Computed values

Compound & Space group & System & measured & Method & Remark & Result \\
\hline
TiNbZn4 & F-43m & - & - & PET-MAD-S 1.6 (machine-learned potential) & - & shear modulus (VRH average) 76.23 GPa; VRH Young's modulus 191.6 GPa; stiffness matrix element C11 237.6 GPa; stiffness matrix element C12 77.88 GPa; stiffness matrix element C44 73.90 GPa; polycrystalline Poisson's ratio ν (Hill average) 0.257 \\
Ba$_5$Hf$_4$O$_{13}$ & I4/mmm & +2% axial strain along [001] at fixed cross-section & - & GGA-PBEsol & - & calculated lowest direct bandgap 3.748 eV \\
Mg3Hg5S7Se & P3m1 & - & - & SG4 & - & V/N 24.7 Å3/atom \\
MgCuAlTe$_3$ & Cm & - & - & r²SCAN & doubtful & hole effective mass (harmonic mean over directions) 0.389 m_e \\
Cu$_2$HgSnS$_2$Se$_2$ & P1 & P = 1 GPa & - & r²SCAN & - & optical reflectivity at a wavelength of 589 nm 29.47 %; n at 589 nm 3.003; optical extinction coefficient at a wavelength of 589 nm 1.002; n at 193 nm 2.083; optical extinction coefficient at a wavelength of 193 nm 1.632 \\
RuNi$_7$Ge$_4$ & P$\bar{3}$m1 & - & - & GGA-PBEsol & - & V/N 11.7 Å3/atom \\
rock-salt HgO & Fm-3m & at 8 GPa & - & r²SCAN & - & density of states within about 0.2 eV of the Fermi energy 0.350 states/eV per atom; mean Fermi velocity ⟨v$_F$⟩ 3.164 10⁵ m/s \\
PbHg$_4$Se$_5$ & I$\bar{4}$m2 & - & - & r²SCAN & - & V/N 31.5 Å3/atom \\
Al$_6$Se$_5$S & P3m1 & P = 1.5 GPa & - & rev-vdW-DF2 & - & V/N 23.4 Å3/atom \\
BaSrLaTaO$_6$ & Cm & [001] axis strained uniaxially by -1.5% & - & GGA-PBEsol & - & V/N 15.3 Å3/atom \\
C16H6F4N2O2 & P21/c & - & - & r²SCAN+D3(BJ) & - & shortest center-to-vertex distance in the C coordination polyhedron 1.080 angstrom; maximum distance from C to its first-shell neighbors 1.485 angstrom \\
C36H22Br3N10 & P-1 & - & - & r²SCAN+D4 & - & maximum atom-resolved spin moment 0.109 μ_B \\
LiUFe$_4$Sb$_4$ & Cmmm & - & - & r²SCAN & - & V/N 20.2 Å3/atom \\
P2TeSeS & C2/m & - & - & r²SCAN+D3(BJ) & - & hole effective mass (harmonic mean over directions) 0.424 m_e \\
magnesium antimonate & P$\bar{3}$1m & - & MgSb2O6 (P42/mnm): optical gap 4.05 eV (the middle of three measurements from 3.86 to 4.3 eV, at an unstated temperature) & HSE12 & - & calculated lowest direct bandgap 4.855 eV \\
C16H2Br2F10N4 & P-1 & at 4 GPa & - & DFT-LDA & doubtful & conduction-band effective mass 4.67 m_e \\
In$_4$BAs$_3$Sb$_2$ & Cm & under biaxial strain of +1% in the (001) plane & - & GGA-PBEsol & - & E$_{strain}$ 1.548 meV/atom; average of the two in-plane principal stresses (tension taken as positive) 0.952 GPa \\
Ag5Cu & P4/mmm & - & - & PBEsol+SOC & - & density of states within about 0.2 eV of the Fermi energy 0.272 states/eV per atom \\
Au$_4$In$_3$Sn$_3$ & P3m1 & - & - & HSE & - & calculated band gap 0.00 eV \\
Fe$_6$Ga$_2$N & P4/mmm & - & - & PET-OMat-S (machine-learned potential) & - & V/N 11.3 Å3/atom \\
Ti$_2$MoRh & Fm$\bar{3}$m & at the lattice parameters of Ti$_2$MoCo & - & AM05 & - & calculated band gap 0.00 eV \\
Ba1 Ca1 Cu1 Ge3 Zn4 & P$\bar{4}$m2 & +1.5% equibiaxial strain in (001) & - & HSE & - & density of states within about 0.4 eV of the Fermi energy 0.280 states/eV per atom; E$_{strain}$ 2.400 meV/atom; average of the two in-plane principal stresses (tension taken as positive) 1.055 GPa \\
hafnon (hafnium silicate) & - & +1% biaxial strain in (001), no Poisson relaxation & - & HSE & - & average nearest-neighbor distance ⟨d$_{NN}$⟩ 1.712 angstrom; shortest center-to-vertex distance in the Hf coordination polyhedron 2.135 angstrom; maximum distance from Hf to its first-shell neighbors 2.250 angstrom \\
CrRh$_2$Pb & I4/mmm & at the lattice parameters of CrRh$_2$Sn & - & HSE & - & maximum atom-resolved spin moment 3.393 μ_B \\